Simulation summary

crystal, symmetry, case, functional, result, measured
WO3, Amm2, -, r2SCAN, atomic volume 14.0 Å^3/atom, WO3 (P21/c): volume 13.22 Å³/atom (diffraction)
Ga10Se13, No. 146, -, r²SCAN+rVV10, shear modulus 17 GPa; E-modulus 42 GPa, -
AgScCl4, Cmmm, -, r2SCAN, enthalpy of formation -1.82 eV atom⁻¹, -
SnY3C, No. 221, -, r²SCAN+rVV10, net spin moment 0.00 Bohr magnetons per atom, -
Cu4Mg4PdO9, C2/m, -, "a learned potential, on a structure that the potential relaxed and DFT didn't", "V_MLIP (MLIP-relaxed geometry, not DFT-relaxed) 9.86 Å^3/atom; ΔE_f with both energy and relaxation from an ML potential instead of DFT -1.712 eV atom⁻¹; ΔE_MLIP vs. competing phases (MLIP-relaxed, not DFT-relaxed) 90 meV atom⁻¹", -
MgNi2Pt9Zn4, Pmmm, (101) surface, r2SCAN, specific surface energy 1.55 J/m², -
Cd3Zr2, No. 139, -, PBEsol, B_0 85 GPa, -
Cu2ZnSiSe2S2, C2, -, HSE06, net spin moment 0.00 Bohr magnetons per atom, -